Calculated properties

- anatase hafnium oxide: r²SCAN (remark: without LO-TO splitting) highest zone-center phonon frequency 666 cm⁻¹ [experiment: HfO2 (P21/c): highest zone-centre phonon 773 cm⁻¹ (Raman scattering)]
- ScRh$_3$ (Pm-3m, No. 221): BEEF-vdW (remark: without LO-TO splitting) highest zone-center phonon frequency 230 cm⁻¹
- Li$_2$CdSiSe$_4$ (I-4, No. 82): r²SCAN (remark: without LO-TO splitting) highest zone-center phonon frequency 411 cm⁻¹
- Co$_3$Al$_2$Ge$_2$ (Immm, No. 71), biaxial ε$_∥$ = +0.5%, (100) plane: PBEsol (remark: without LO-TO splitting) highest zone-center phonon frequency 381 cm⁻¹